Simulation summary

Compound, Space group, System, expt., Functional, Remark, Top optical phonon [cm-1]
tetragonal At1 Mg2 P1, "I-42d, No. 122", -, -, PET-MAD-S 1.6+D3(BJ) (machine-learned potential), without LO-TO splitting, 435
L12 HfPt3, Pm-3m, -, -, PET-OMat-S (machine-learned potential), without LO-TO splitting, 160
triclinic C2 Cl1 N1 O1, "P-1, No. 2", P = 6 GPa, -, vdW-DF-cx, without LO-TO splitting, 2226
NaYRuH6, F-43m, -1.6% biaxial strain in the (111) plane, -, GGA-PBEsol, without LO-TO splitting, 1854
rhombohedral O1 S1 Sr2, "R-3m, No. 166", at the lattice parameters of Ba2OS, -, r²SCAN, without LO-TO splitting, 267
trigonal ordered GaAs0.5Sb0.5, "P3m1, No. 156", P = 4 GPa, -, GGA-PBEsol, without LO-TO splitting, 272
rhombohedral ordered Cd0.2Zn0.8S0.8Se0.2, "R3m, No. 160", -, -, GGA-PBEsol, without LO-TO splitting, 332
Ba2SrCa, Cmm2, -, -, GGA-PBEsol, without LO-TO splitting, 121
Pt2S2SeTe, Pm, +0.75% shear strain between [010] and [100], -, rVV10, without LO-TO splitting, 277
Ta2CoRu5, I4/mmm, at 1.5 GPa, -, HSE, without LO-TO splitting, 255
1T-niobium ditelluride, -, -1.5% [1-100] uniaxial strain, "unstrained NbTe2 (monoclinic distorted 1T, C2/m): highest zone-centre phonon = 254.1 cm⁻¹ (Raman spectroscopy)", rev-vdW-DF2, without LO-TO splitting, 254
hexagonal Li1 Nb1 Te2, "P63/mmc, No. 194", -, -, optB88-vdW, without LO-TO splitting, 333
rhombohedral CsOsF6 (cesium hexafluoroosmate(V)), "R-3m, No. 166", under +1.2% shear between [1-100] and [11-20], -, MACE-MPA-0 (machine-learned potential), without LO-TO splitting, 637
orthorhombic Mo2 Si8 V1 W1, "Pmmm, No. 47", -, -, PET-OMat-S (machine-learned potential), without LO-TO splitting, 444
tetragonal Fe2 Mn1 N1 Zn1, "P4/mmm, No. 123", -, -, PET-OMat-S (machine-learned potential), without LO-TO splitting, 581
TaNbCo3Cu, R3m, -, -, HSE12s, without LO-TO splitting, 419